[PBEsol] marcasite-type FeSe2, +1.2% biaxial strain in the (100) plane: volume per atom = 16.2 Å^3/atom [measured: unstrained FeSe2 (Pnnm): volume = 16.61 Å³/atom (diffraction)]